Ag$_{8}$Zn$_{3}$Sc$_{4}$VF$_{28}$ in P-1; r2SCAN; shear modulus 22 GPa; Young's modulus E 58 GPa
FeNi$_{7}$ in Fm-3m; r2SCAN; shear modulus 105 GPa; Young's modulus E 271 GPa
FeGeSbO$_{6}$ in P-31c; r²SCAN+U; shear modulus 104 GPa; Young's modulus E 264 GPa
ZrAsSe in Immm; r2SCAN; shear modulus 67 GPa; Young's modulus E 165 GPa
SrNi$_{4}$Sn$_{2}$ in I4/mcm; PBEsol; shear modulus 38 GPa; Young's modulus E 104 GPa
B2 RuAl; r2SCAN; shear modulus 116 GPa; Young's modulus E 297 GPa; vs measured: shear modulus 106 GPa (polycrystal, experimental column of Table 8), Young's modulus 271 GPa (polycrystal, experimental column of Table 8)
Gd2Si2O7 in Pnma; r2SCAN; shear modulus 61 GPa; Young's modulus E 156 GPa
SrAcZn$_{2}$ in Fm-3m; r2SCAN; shear modulus 24 GPa; Young's modulus E 60 GPa
AgCuAl$_{2}$Te$_{4}$ in I-4; r²SCAN+rVV10; shear modulus 21 GPa; Young's modulus E 57 GPa
K$_{2}$PtIn in R3m; r2SCAN; shear modulus 3 GPa; Young's modulus E 8 GPa
RhCu$_{2}$Zn$_{5}$ in P4/mmm; r²SCAN+rVV10; shear modulus 40 GPa; Young's modulus E 110 GPa
Ca$_{2}$SnSe$_{4}$ in Pnma; r2SCAN; shear modulus 15 GPa; Young's modulus E 40 GPa
YRu$_{2}$B$_{2}$ in Fddd; r2SCAN; shear modulus 59 GPa; Young's modulus E 162 GPa
Zr$_{2}$Mo$_{3}$Co in P6$_{3}$/mmc; r2SCAN; shear modulus 52 GPa; Young's modulus E 142 GPa
ordered YTe$_{0.5}$Se$_{0.5}$ in R3m; r²SCAN+rVV10; shear modulus 44 GPa; Young's modulus E 111 GPa
Mg$_{3}$Ti$_{9}$O$_{20}$ in Cm; r2SCAN; shear modulus 75 GPa; Young's modulus E 198 GPa